First-principles data

DFT-r2SCAN predicts that Pr₂Co₂Al [C2/c] has a G of 24 GPa and a Young's modulus of 65 GPa.
DFT-r2SCAN predicts that Li2WO4·H2O [Cc] has a G of 15 GPa and a Young's modulus of 40 GPa.
DFT-r2SCAN gives La₂YSi₂ [P4/mbm] a G of 45 GPa and a Young's modulus of 111 GPa.
DFT-r2SCAN gives Sc₃HfZrCN₄ [I4mm] a G of 181 GPa and a Young's modulus of 430 GPa.
r2SCAN+rVV10 predicts that Hg₂Mo₃I₈ [P1̄] has a G of 4 GPa and a Young's modulus of 11 GPa.
DFT-r2SCAN gives Ir3AuSn4 [P21/c] a G of 52 GPa and a Young's modulus of 139 GPa.
r2SCAN+rVV10 predicts that Mg₁₂SbTe₁₀I [P4̄m2] has a G of 13 GPa and a Young's modulus of 34 GPa.
DFT-r2SCAN predicts that lutetium oxide hydroxide [I4/m] has a G of 22 GPa and a Young's modulus of 60 GPa.
DFT-r2SCAN predicts that MgV₁₀Cu₇ [Amm2] has a G of 46 GPa and a Young's modulus of 126 GPa.
DFT-r2SCAN predicts that Ca₈Ge₁₁OsO₃₂ [C2/m] has a G of 57 GPa and a Young's modulus of 152 GPa.
DFT-r2SCAN predicts that Ga2BAs3 [Cmc21] has a G of 65 GPa and a Young's modulus of 157 GPa.
DFT-r2SCAN predicts that SmRu₂Si₂ [Pnma] has a G of 71 GPa and a Young's modulus of 186 GPa.
DFT-r2SCAN predicts that ScNi4Ge [Cccm] has a G of 74 GPa and a Young's modulus of 195 GPa.
r2SCAN+U predicts that CsCuMoO₄ [I4̄] has a G of 9 GPa and a Young's modulus of 25 GPa.
r2SCAN+rVV10 gives Tl₅Cu₄Sc₁₀S₂₀ [P2/m] a G of 31 GPa and a Young's modulus of 78 GPa.
DFT-r2SCAN predicts that Cs2Tl2Pb [C2/c] has a G of 6 GPa and a Young's modulus of 16 GPa.
DFT-r2SCAN predicts that Co₂NbSn [Fm3̄m] has a G of 86 GPa and a Young's modulus of 223 GPa.
DFT-r2SCAN predicts that VO [Pmmn] has a G of 99 GPa and a Young's modulus of 252 GPa.
r2SCAN+rVV10 gives rock-salt stannous telluride [Fm3̄m] a G of 32 GPa and a Young's modulus of 78 GPa. In experiments on it, the shear modulus is 20.8 GPa (isotropic average of measured elastic constants) and the Young's modulus is 51.2 GPa (ultrasonic pulse echo).
DFT-r2SCAN predicts that In₃AlO₆ [Pna2₁] has a G of 60 GPa and a Young's modulus of 158 GPa.
r2SCAN+rVV10 gives La₃GeN [Cmcm] a G of 28 GPa and a Young's modulus of 74 GPa.
r2SCAN+rVV10 predicts that TlSc₃S₅ [C2/m] has a G of 29 GPa and a Young's modulus of 73 GPa.
DFT-r2SCAN gives Pt2In3Sn [Pn-3m] a G of 33 GPa and a Young's modulus of 89 GPa.
r2SCAN+U+rVV10 predicts that PbNi₂Re₂TeO₁₄ [P3] has a G of 31 GPa and a Young's modulus of 78 GPa.
r2SCAN+U predicts that Gd₈V₇O₂₄ [P1̄] has a G of 83 GPa and a Young's modulus of 215 GPa.
DFT-r2SCAN gives dipotassium tetratungstate [P3̄] a G of 53 GPa and a Young's modulus of 134 GPa.
r2SCAN+rVV10 predicts that Li₂GaAl₃O₄N₂ [Pmc2₁] has a G of 75 GPa and a Young's modulus of 188 GPa.
DFT-r2SCAN gives Mo₆RhGa [Pm3̄] a G of 114 GPa and a Young's modulus of 299 GPa.
DFT-r2SCAN gives GaHf₂TaO₈ [Imm2] a G of 103 GPa and a Young's modulus of 268 GPa.
r2SCAN+rVV10 gives Cd₁₄SiTe₁₆ [I4̄2m] a G of 13 GPa and a Young's modulus of 35 GPa.
DFT-r2SCAN gives Ba₂CdN₂ [I4/mmm] a G of 26 GPa and a Young's modulus of 66 GPa.
DFT-r2SCAN gives SnGe25Si14 [P-4] a G of 60 GPa and a Young's modulus of 143 GPa.